Computed values

Be4HgS5 in I-4m2 (under uniaxial strain of -1% in the [110] direction) was studied in DFT-HSE06, where its calculated band gap equals 3.07 eV.
2H-SiC in P6_3mc (+1.6% (11-20) biaxial strain) was studied in r2SCAN0, where its calculated band gap equals 4.01 eV. In experiments on unstrained SiC (2H, P63mc), the band gap is 3.3 eV.
Within SevenNet-0+D3(BJ) (machine-learned potential), ordered In0.4Al0.6N in R3m is found to have an average volume per atom of 12.5 Å³ per atom.
IrPTe in P213 was studied in DFT-PBEsol, where its K0 equals 175 GPa.
Within DFT-r2SCAN, Al2La6O in Fm-3m (under uniaxial strain of +1.5% in the [110] direction) is found to have a volumetric mass density of 5.748 g/cm^3, an average nearest-neighbor distance ⟨dNN⟩ of 2.744 Å, a shortest Al–X distance (X in the first shell) of 3.563 Å, a longest Al–neighbour distance in the first coordination sphere of 3.631 Å and a mean strain normal to the load axis of -0.359 %.
Within DFT-PBEsol, Mo4C3 in R3m is found to have a bulk resistivity at room temperature of 44.6 μΩ-cm.
Within DFT-r2SCAN, TiSi3C4 in Amm2 (+2% (001) biaxial strain) is found to have a lowest Γ-point phonon frequency excluding acoustic modes (imaginary reported as negative) of 207.3 cm^-1, a Tr(κL)/3 at room temperature of 121.5 W m⁻¹ K⁻¹ and a lattice thermal conductivity (κxx + κyy + κzz)/3 at room temperature with one isotope per element of 133.6 W m⁻¹ K⁻¹.
GaPdY2 in P4/mmm was studied in DFT-PBEsol, where its Debye characteristic temperature from elastic data equals 265.0 K.
Within DFT-PBEsol, SrRh2B2N in I4/mmm (at 10 GPa) is found to have a lowest Γ-point phonon frequency excluding acoustic modes (imaginary reported as negative) of 137.9 cm^-1.
AlInSc2N4 in P4mm was studied in DFT-HSE06, where its average volume per atom equals 11.0 Å³ per atom.
Within DFT-r2SCAN, AgNi5 in P4/mmm (remark: without LO-TO splitting) is found to have a maximum zone-center phonon frequency (no LO-TO splitting) of 286 cm^-1.
Within r2SCAN+D3(BJ)-ATM, SnTi2Sr3O9 in P-3m1 is found to have a calculated Eg (direct) of 3.104 eV.
MoTa2Si in Ama2 was studied in DFT-r2SCAN (remark: doubtful: the average over energy may be far from the value at the Fermi level itself, and can even change the other way), where its near-Fermi-level density of states (DOS, window half-width ≈ 0.2 eV) equals 0.485 states/eV per atom.
Ge2ScSbSe5 in R3m was studied in DFT-HSE06, where its calculated Eg (direct) equals 0.326 eV.
CaP2O6 in C2/m was studied in DFT-HSE06, where its average volume per atom equals 13.4 Å³ per atom. When CaP2O6 (Cc) is measured, the volume is 12.78 Å³/atom (273 K, diffraction).
Within MS-PBEl, Nb2Li2Se3Te in P3m1 is found to have an enthalpy of formation of -0.98 eV/atom.